cubic LaFeO₃ (lanthanum ferrite) (Pm-3m)
functional: DFT (LDA)
DOS within ~0.2 eV of EF: 0.431 states/eV per atom
spin polarization around the Fermi energy: -54.58 %
highest spin magnetic moment among all atomic sites: 2.743 μ_B
expt.: LaFeO3 (orthorhombic perovskite, Pnma): ordered moment = 4.6 μB (for Fe)